Simulation summary

## CO2 [R-3m], at 1 GPa
mTASK results
energy at which optical absorption first reaches 10 per micrometre: 10.21 eV
reflectivity at 589 nm: 3.215 %
n(589 nm): 1.437
absorption index k at 589 nm: 0.000
n(193 nm): 1.544
absorption index k at 193 nm: 0.000
observed: CO2 (solid, Pa-3) at ambient pressure: refractive index = 1.41 (at 589 nm)

## cubic perovskite potassium cadmium trifluoride, on the lattice of RbCdF3
GW (G0W0 from r²SCAN) results
energy at which optical absorption first reaches 10 per micrometre: 8.316 eV
reflectivity at 589 nm: 2.698 %
n(589 nm): 1.393
absorption index k at 589 nm: 0.000
n(193 nm): 1.481
absorption index k at 193 nm: 0.000
observed: unstrained KCdF3 (Pnma): refractive index = 1.46 (at 589 nm)

## gamma-Ge3N4 [Fd-3m], -0.8% biaxial strain in the (110) plane
r2SCAN results
energy at which optical absorption first reaches 10 per micrometre: 4.367 eV
reflectivity at 589 nm: 19.08 %
n(589 nm): 2.551
absorption index k at 589 nm: 0.000
n(193 nm): 3.112
absorption index k at 193 nm: 0.937
observed: unstrained Ge3N4 (Fd-3m): refractive index = 2.4 (Brillouin scattering combined with laser ultrasonics)

## orthorhombic perovskite yttrium orthoscandate, +1.5% uniaxial strain along [100], other dimensions held
r2SCAN results
energy at which optical absorption first reaches 10 per micrometre: 5.361 eV
reflectivity at 589 nm: 12.93 %
n(589 nm): 2.123
absorption index k at 589 nm: 0.000
n(193 nm): 2.793
absorption index k at 193 nm: 1.042

## Ca2Si3O8 [C2/m, no. 12]
r2SCAN results
energy at which optical absorption first reaches 10 per micrometre: 6.812 eV
reflectivity at 589 nm: 7.697 %
n(589 nm): 1.768
absorption index k at 589 nm: 0.000
n(193 nm): 2.051
absorption index k at 193 nm: 0.095

## γ-trisilicon tetranitride, +1.5% biaxial strain in the (111) plane
r2SCAN results
energy at which optical absorption first reaches 10 per micrometre: 6.286 eV
reflectivity at 589 nm: 14.71 %
n(589 nm): 2.244
absorption index k at 589 nm: 0.000
n(193 nm): 2.843
absorption index k at 193 nm: 0.191
observed: unstrained Si3N4 (amorphous): refractive index = 2 (at 1060 nm, 298 K)

## K2SBr3Cl3 [Fmm2, no. 42]
HSE06 results
energy at which optical absorption first reaches 10 per micrometre: 2.862 eV
reflectivity at 589 nm: 16.71 %
n(589 nm): 2.383
absorption index k at 589 nm: 0.000
n(193 nm): 0.615
absorption index k at 193 nm: 0.845

## Hf4Pt4InGaSb2 [I-4, no. 82]
HSE06 results
energy at which optical absorption first reaches 10 per micrometre: 2.279 eV
reflectivity at 589 nm: 40.83 %
n(589 nm): 4.525
absorption index k at 589 nm: 0.259
n(193 nm): 2.155
absorption index k at 193 nm: 1.883

## LaInS3 [Cmc21, no. 36]
r²SCAN+D3(BJ) results
energy at which optical absorption first reaches 10 per micrometre: 3.295 eV
reflectivity at 589 nm: 20.14 %
n(589 nm): 2.629
absorption index k at 589 nm: 0.008
n(193 nm): 2.167
absorption index k at 193 nm: 1.389

## VSn2O6 [P42/mnm]
HSE06 results
remark: not the ground state
energy at which optical absorption first reaches 10 per micrometre: 4.813 eV
reflectivity at 589 nm: 12.69 %
n(589 nm): 2.107
absorption index k at 589 nm: 0.000
n(193 nm): 1.900
absorption index k at 193 nm: 0.926

## Na2LiAg3C6 [R32, no. 155]
HSE06 results
remark: doubtful: two programs disagree under PBEsol
energy at which optical absorption first reaches 10 per micrometre: 4.098 eV
reflectivity at 589 nm: 8.805 %
n(589 nm): 1.844
absorption index k at 589 nm: 0.000

## ZnLuAlSe4 [I-4, no. 82], at 4 GPa
PBEsol results
energy at which optical absorption first reaches 10 per micrometre: 2.523 eV
reflectivity at 589 nm: 34.01 %
n(589 nm): 3.795
absorption index k at 589 nm: 0.109
n(193 nm): 1.741
absorption index k at 193 nm: 2.252